Compound & Space group & Case & measured & Method & Remark & Result \\
\hline
defect chalcopyrite In$_2$Se$_4$Zn & - & -1% biaxial strain in the (001) plane & - & PET-OMAD-S (machine-learned potential) & - & softest optical mode frequency at q = 0 (negative if unstable) 64.70 1/cm \\
AlCr$_2$O$_6$V & R3, rhombohedral & - & - & BLYP & not the ground state & theoretical E$_{gap}$ 0.28 eV \\
CoIr$_2$Si$_6$ & I4/mmm, tetragonal & - & - & DFT-PBE & - & mean density of states in a window of roughly ±0.2 eV centred on E$_F$ 0.357 states/eV per atom; Hill shear modulus 37.48 GPa; Hill-averaged Young's modulus 104.9 GPa; C$_{11}$ 218.7 GPa; C$_{12}$ 126.8 GPa; C$_{13}$ 164.8 GPa \\
B2 BaS & - & - & BaS (NaCl structure, Fm-3m): smallest direct gap 3.94 eV (2 K, at X) & vdW-DF-cx & - & theoretical lowest direct band-gap energy E$_{dir}$ 1.524 eV \\
simple cubic Sn & - & - & Sn (I41/amd): volume 27.06 Å³/atom (298 K, diffraction) & SevenNet-0 (machine-learned potential) & - & cell volume per atom 29.5 A^3/atom \\
CCr$_2$Mo$_2$N$_3$ & P$\bar{6}$m2, hexagonal & P-6m2 order with 15% unlike pairs & - & DFT-r2SCAN & doubtful: it includes the strain energy of another functional's geometry & enthalpy of formation -0.39 eV atom⁻¹ \\
Mn$_5$O$_{14}$Sr$_5$ & P$\bar{3}$m1, trigonal & - & - & DFT-r2SCAN & - & maximum atom-resolved spin moment 3.310 μ_B \\
Ba2TiSnO6 & P4/mmm & +1.6% biaxial strain in the (100) plane & - & RPBE & - & theoretical E$_{gap}$ 1.88 eV \\
NaLi3Se2 & Cmme & - & - & PET-OMat-S (machine-learned potential) & - & softest optical mode frequency at q = 0 (negative if unstable) -114.4 1/cm \\
V3Co2NiSi3 & P3m1 & -0.8% uniaxial strain along [1-100] & - & MACE-MPA-0 (machine-learned potential) & - & cell volume per atom 13.6 A^3/atom \\
ordered Hf$_{0.5}$Zr$_{0.5}$O$_2$ & I4$_1$/a, tetragonal & - & - & MACE-MPA-0+D3(BJ) (machine-learned potential) & - & enthalpy of formation -3.66 eV atom⁻¹ \\
MoSSe & - & 2D sheet & - & DFT-PBEsol & doubtful & ionisation energy 5.32 eV \\
BaGa$_2$O$_6$Zr & P4/mmm, tetragonal & - & - & PET-OMat-S (machine-learned potential) & - & Hill shear modulus 88.52 GPa; Hill-averaged Young's modulus 225.2 GPa; C$_{11}$ 270.1 GPa; C$_{12}$ 139.0 GPa; C$_{13}$ 97.77 GPa; C$_{33}$ 274.7 GPa \\
FeGaO$_5$Sr$_2$ & Fmmm, orthorhombic & - & - & DFT-r2SCAN & - & maximum atom-resolved spin moment 4.000 μ_B \\
PtCoAl2 & P4/mmm & - & - & SevenNet-0 (machine-learned potential) & - & enthalpy of formation -0.81 eV atom⁻¹ \\
CdZn5S3Se3 & Cm & -1.5% biaxial strain in the (001) plane, other dimensions held & - & DFT-PBE & - & effective mass of electrons 0.14 m₀ \\
CN$_3$Ti$_4$ & P4/mmm, tetragonal & +1% uniaxial strain along [001] & - & DFT-PBE & - & mean lateral strain ε$_{lat}$ -0.183 % \\
CoSiV & Pnma, orthorhombic & -1.5% biaxial strain in the (001) plane & unstrained CoSiV (Pnma): volume 12.23 Å³/atom (293 K, diffraction) & DFT-PBEsol & - & cell volume per atom 11.5 A^3/atom \\
HfZrC2 & R-3m & +2% biaxial strain in the (0001) plane & - & DFT-PBEsol & - & mean density of states in a window of roughly ±0.2 eV centred on E$_F$ 0.148 states/eV per atom \\
HfSi$_4$V$_3$ & Pmm2, orthorhombic & +1% biaxial strain in the (100) plane & - & DFT-PBE & - & first-shell V bond distance (max.) 3.102 Å; out-of-plane strain normal to (100) -1.889 % \\
Janus SSeSn & - & +1.5% biaxial strain in the (0001) plane & - & DFT (LDA) & - & theoretical lowest direct band-gap energy E$_{dir}$ 0.712 eV \\
SnHfS3 & Pnma & - & - & RPBE & - & theoretical lowest direct band-gap energy E$_{dir}$ 0.905 eV \\
CaHf$_2$O$_6$Sr & P4/mmm, tetragonal & - & - & DFT-PBEsol & - & enthalpy of formation -3.41 eV atom⁻¹ \\
AlAs$_3$Ga$_2$ & P3m1, trigonal & - & - & DFT-PBEsol & doubtful & average high-frequency dielectric constant 13.27 \\